DFT results

Q: What does DFT-LDA give for Ca2IrBiO6 (calcium iridium bismuth oxide) (space group R-3, rhombohedral)?
A: The near-Fermi-level density of states (DOS, window half-width ≈ 0.2 eV) is 0.593 states/eV per atom.

Task: estimate the r2SCAN meta-GGA result for Cu2InGa4 (space group C2/m) (+1.5% biaxial strain in the (100) plane) (remark: doubtful).
Answer: strain energy Es 2.979 meV atom⁻¹

Q: What does rVV10 give for C10H24N2NiO6 (space group C2) (at 2 GPa)?
A: The cell volume per atom is 8 Å^3/atom.
As measured, C10H24N2NiO6 (C2) at ambient pressure has a volume of 8.98 Å³/atom (293 K, diffraction).

Task: estimate the HSE06 hybrid DFT result for Hg3Be5S7Se (space group P3m1, trigonal).
Answer: calculated smallest valence-to-conduction band gap at the same k-point 1.329 eV

Q: What does rev-vdW-DF2 give for CoTeBr (space group P3m1)?
A: The CBM effective mass is 1.33 m_0.

Task: estimate the r2SCAN+D3(BJ) result for Ta5S8 (tantalum sulfide) (space group C2/m, monoclinic) (under biaxial strain of +2.4% in the (100) plane).
Answer: first-shell S bond distance (max.) 2.545 Å and out-of-plane strain ε⊥ for the (100) orientation -1.351 %

Q: What does r2SCAN-L give for ThBi (space group Pm-3m)?
A: The near-Fermi-level density of states (DOS, window half-width ≈ 0.4 eV) is 0.946 states/eV per atom.

Q: What does r2SCAN meta-GGA give for Nb7Ni (space group R-3m)?
A: The calculated band gap is 0.0 eV.

Task: estimate the SCAN+rVV10 result for PbHg2Se2Te (space group P3m1, trigonal).
Answer: cell volume per atom 26 Å^3/atom

Q: What does DFT-LDA give for Sc2ZnGeO5 (space group P3m1, trigonal) (remark: doubtful: it includes the strain energy of another functional's geometry)?
A: The formation energy from the elements is -2.6 eV per atom.

Q: What does DFT (PBEsol) give for Na2AuGaF6 (sodium gold gallium fluoride) (space group C2/m, monoclinic) (under biaxial strain of +0.5% in the (100) plane)?
A: The cell volume per atom is 15 Å^3/atom.

Q: What does r2SCAN meta-GGA give for the Ba-Zn-Sn compound Ba2ZnSn (space group Imm2, orthorhombic)?
A: The cell volume per atom is 34 Å^3/atom.

Task: estimate the DFT-LDA result for the Ta-W compound TaW7 (space group P4/mmm, tetragonal) (biaxially strained by +2% in the (100) plane, cell otherwise fixed).
Answer: near-Fermi-level density of states (DOS, window half-width ≈ 0.2 eV) 0.388 states/eV per atom

Q: What does TPSSh give for In3GaS4 (indium gallium sulfide) (space group Cm, monoclinic) (under biaxial strain of +1% in the (100) plane)?
A: The calculated smallest valence-to-conduction band gap at the same k-point is 1.379 eV.

Q: What does rev-vdW-DF2 give for 6R-TaS2 (space group R3m, rhombohedral) (under biaxial strain of -4.5% in the (0001) plane)?
A: The calculated band gap is 0.0 eV.

Q: What does DFT (PBEsol) give for PrFeSiGe (space group Amm2, orthorhombic)?
A: The first-shell Fe bond distance (max.) is 2.319 Å.

Task: estimate the r2SCAN meta-GGA result for In5AlGa2PAs7 (space group Pm, monoclinic).
Answer: cell volume per atom 26 Å^3/atom

Q: What does RPA@r2SCAN give for CaBePH (space group P3m1, trigonal)?
A: The formation energy from the elements is -0.9 eV per atom.

Q: What does r2SCAN meta-GGA give for the Nb-Cr-Fe compound Nb4CrFe3 (space group P4/mmm, tetragonal)?
A: The magnetic moment per atom is 0.5 μ_B/atom.

Q: What does DFT (PBEsol) give for the Ta-Hg compound Ta8Hg (space group I4/mmm, tetragonal) (+0.8% [110] uniaxial strain)?
A: The near-Fermi-level density of states (DOS, window half-width ≈ 0.2 eV) is 0.830 states/eV per atom, the strain energy Es is 0.695 meV atom⁻¹ and the uniaxial stress (tension positive) is 1.617 GPa.

Q: What does HSE06 hybrid DFT give for delafossite LaCuO2 (space group R-3m) (+1.5% biaxial strain in the (11-20) plane)?
A: The CBM effective mass is 0.72 m_0.

Q: What does WC give for the Mn-Co compound MnCo (space group Pm-3m, cubic) (+4.5% [001] uniaxial strain)?
A: The near-Fermi-level density of states (DOS, window half-width ≈ 0.2 eV) is 0.929 states/eV per atom, the average electron speed at the Fermi level is 3.056 10⁵ m/s, the electron spin polarization in an energy window around EF is 81.18 % and the largest single-site spin moment (m_max) is 2.706 Bohr magnetons.

Task: estimate the DFT (PBEsol) result for SnGe2SiO8 (space group Cmmm) (+1.6% uniaxial strain along [010]).
Answer: calculated smallest valence-to-conduction band gap at the same k-point 1.692 eV

Task: estimate the rev-vdW-DF2 result for InSbSeTe2 (space group R3m, rhombohedral) (at 6 GPa).
Answer: cell volume per atom 27 Å^3/atom

Q: What does HSE12s give for Cu2AlGaO4 (copper aluminum gallium oxide) (space group R-3m, rhombohedral) (remark: without LO-TO splitting)?
A: The top zone-centre optical mode is 824 cm^-1.

Q: What does r2SCAN meta-GGA give for BaLa2O2 (barium lanthanum oxide) (space group I4/mmm, tetragonal) (under biaxial strain of +2% in the (110) plane)?
A: The strain energy Es is 4.955 meV atom⁻¹ and the average in-plane stress (tensile positive) is 1.207 GPa.

Task: estimate the BLYP result for half-Heusler TiNiSn.
Answer: ν (Hill average) 0.273, aggregate compressional wave velocity VP 5.545 km/s, isotropic aggregate VS 3.096 km/s and Debye temperature from elastic constants 389.6 K
As measured, it has a Poisson's ratio of 0.271 (half-Heusler, polycrystal, RUS) and a Debye temperature of 417 K (calorimetric, low-temperature specific heat).

Task: estimate the DFT-LDA result for Fe3Al2Si (space group P-3m1) (remark: doubtful).
Answer: formation energy from the elements -0.6 eV per atom

Task: estimate the r2SCAN meta-GGA result for Ag3InGa2Se6 (silver indium gallium selenide) (space group C2/m, monoclinic) (+1.5% [100] uniaxial strain).
Answer: lattice constant a 6.750 Å and density ρ 6.843 g/cm^3

Task: estimate the HSE06 hybrid DFT result for Ag2InSbSe4 (space group Ama2).
Answer: formation energy from the elements -0.3 eV per atom

Task: estimate the r2SCAN meta-GGA result for VSn2TaO8 (space group Immm).
Answer: formation energy from the elements -2.4 eV per atom

Task: estimate the PET-OMAD-S (machine-learned potential) result for CdPbSSe (space group R3m) (remark: without LO-TO splitting).
Answer: top zone-centre optical mode 207 cm^-1